Simulation summary

M06-SX gives ZnHgCd2Se3S [No. 25] ((001) biaxial strain, ε = +2.4%) a calculated E_g (direct) of 1.314 eV.
HSE predicts that Ga2CuAgSe4 [No. 82] (at 4 gigapascals) has a calculated E_g (direct) of 1.525 eV.
HSE predicts that Ca3BAsO3 [No. 194] has a calculated E_g (direct) of 3.051 eV.
HISS gives Al2GaInO6 [No. 148] a calculated E_g (direct) of 6.322 eV.
In the lab, unstrained ZnS (2H, P63mc) shows a band gap of 3.91 eV (2 K, gap at Gamma). LDA predicts that wurtzite ZnS [No. 186] (uniaxial strain ε = -3% along [1-100]) has a calculated E_g (direct) of 1.873 eV.
GFN1-xTB (tight binding) gives GeSi7 [P-4m2] (-4.5% uniaxial strain along [001], other dimensions held) a calculated E_g (direct) of 0.214 eV.
GLLB-SC gives In3GaP3As [Amm2] (+3% biaxial strain in the (001) plane) a calculated E_g (direct) of 0.673 eV.
HSE gives ordered Si0.5Ge0.5 [No. 186] ((10-10) biaxial strain, ε = +0.5%) a calculated E_g (direct) of 1.281 eV, an energy difference ΔE with respect to the unstrained lattice of 0.658 meV atom⁻¹ and an average in-plane normal stress (+ tensile, − compressive) of 0.987 GPa.
evGW@r2SCAN predicts that InSc2N3 [No. 12] has a calculated E_g (direct) of 2.373 eV.
GGA-PBEsol predicts that Mg8SeTe7 [P3m1] has a calculated E_g (direct) of 2.030 eV.
HSE predicts that InSc2YN4 [No. 47] has a calculated E_g (direct) of 1.811 eV.
HISS predicts that B3GaN4 [No. 156] has a calculated E_g (direct) of 5.653 eV.
GGA-PBEsol gives AlCoVLi [No. 216] ((001) biaxial strain, ε = -1.2%) a calculated E_g (direct) of 0.821 eV.
HSE06+D3(BJ) gives TiTeSe4 [No. 12] (with the lattice vectors of ZrTeSe4) a calculated E_g (direct) of 0.565 eV.
HSEsol gives Mg5HgCdS7 [No. 160] a calculated E_g (direct) of 2.195 eV.
MN15-L predicts that CuNaSe [No. 187] has a calculated E_g (direct) of 0.411 eV.
Experimentally, unstrained AlAs (zincblende, F-43m) has a smallest direct gap of 3.03 eV (300 K, excitonic gap, photoluminescence). GGA-PBEsol gives zinc-blende AlAs [F-43m] (+0.75% biaxial strain in the (110) plane) a calculated E_g (direct) of 1.738 eV.
HSE gives Sr2SiO4 [No. 11] a calculated E_g (direct) of 6.167 eV, a polycrystalline shear modulus in the Voigt-Reuss-Hill approximation of 25.25 GPa, a Young's modulus (Voigt–Reuss–Hill average) of 67.11 GPa, a Voigt-Reuss-Hill Poisson ratio ν_VRH of 0.329, a longitudinal sound velocity v_l (polycrystalline) of 4.828 km/s and a transverse elastic wave velocity in the polycrystal of 2.438 km/s.
evGW0@r2SCAN predicts that AgNa2Sb [No. 63] has a calculated E_g (direct) of 1.133 eV.
r²SCAN predicts that InScZnSSe3 [No. 1] has a calculated E_g (direct) of 2.568 eV.
HSE06@PBE predicts that InBN2 [P-4m2] (at 1.5 GPa) has a calculated E_g (direct) of 1.983 eV.
In the lab, PbSe (Fm-3m) shows a smallest direct gap of 0.29 eV (rocksalt, 300 K, direct). M11 gives clausthalite (PbSe) a calculated E_g (direct) of 4.824 eV.
SCAN0 predicts that LiNaSeO4 [No. 82] has a calculated E_g (direct) of 7.656 eV.
CAM-B3LYP predicts that tetragonal scheelite BiVO4 [I41/a] has a calculated E_g (direct) of 6.476 eV.
As measured, GaAlO3 (alloy, R-3c) has a band gap of 6.45 eV (film, XPS energy-loss onset). HSE06+D3(BJ) gives GaAlO3 [R3m] (at 2 GPa) a calculated E_g (direct) of 4.417 eV.
SCAN0 predicts that TlCs2Cl3 [No. 71] has a calculated E_g (direct) of 6.068 eV.
WC gives GaLi5O4 [No. 10] a calculated E_g (direct) of 3.594 eV.
Experiment gives unstrained Ca2Si (Pnma) a band gap of 0.9 eV (298 K). WC gives antifluorite Ca2Si ([001] axis strained by +4.5%, remaining dimensions unchanged) a calculated E_g (direct) of 0.713 eV.
In experiments on unstrained SiO2 (P42/mnm), the optical gap is 8.75 eV (single crystal, 290 K, optical absorption threshold). HSE predicts that SiO2 [C2221] (+3% uniaxial strain along [001]) has a calculated E_g (direct) of 7.456 eV.
DSH gives Al2Ag2SSe3 [No. 5] a calculated E_g (direct) of 3.084 eV.
HSE predicts that MgCdSSe [Pmm2] has a calculated E_g (direct) of 2.632 eV.
HSE predicts that LiICl2 [No. 194] has a calculated E_g (direct) of 1.924 eV.